formula & space group & system & method & remark & highest Γ-point phonon frequency [cm⁻¹] & observed \\
\hline
Al2 Ga1 In1 N4 & I-4 & - & LDA & without LO-TO splitting & 721 & - \\
Al1 Ca2 O6 Ta1 & P4/mmm & - & MACE-MPA-0 (machine-learned potential) & without LO-TO splitting & 774 & - \\
Ge1 Si1 Sn1 Te6 & Cc & - & SevenNet-0 (machine-learned potential) & doubtful: it relaxed to a cell whose proportions differ from the given one's by over 8%; without LO-TO splitting & 324 & - \\
Co2 Fe1 Ni1 & R-3m & - & EAM (force field) & without LO-TO splitting & 308 & - \\
cubic barium stannate & Pm-3m & +0.75% uniaxial strain along [110] & GGA-PBEsol & without LO-TO splitting & 614 & BaSnO3 (cubic perovskite, Pm-3m): highest zone-centre phonon = 723 cm⁻¹ (single crystal, LO3 mode, flux-grown, far-IR spectroscopy) \\
hexagonal diamond silicon & - & +2.4% uniaxial strain along [0001] & GFN1-xTB (tight binding) & without LO-TO splitting & 431 & unstrained Si (4-layer polytype, P63/mmc): highest zone-centre phonon = 516 cm⁻¹ (powder, Raman at room temperature) \\
SiSe2 & Ibam & +1.5% biaxial strain in the (100) plane, other dimensions held & PBE+D3(BJ) & without LO-TO splitting & 487 & unstrained SiSe2 (bulk chain structure of edge-sharing tetrahedra, Ibam): highest zone-centre phonon = 515 cm⁻¹ (Raman) \\
C3 Ge3 Si5 Zr1 & P3m1 & - & PET-OMat-S (machine-learned potential) & without LO-TO splitting & 832 & - \\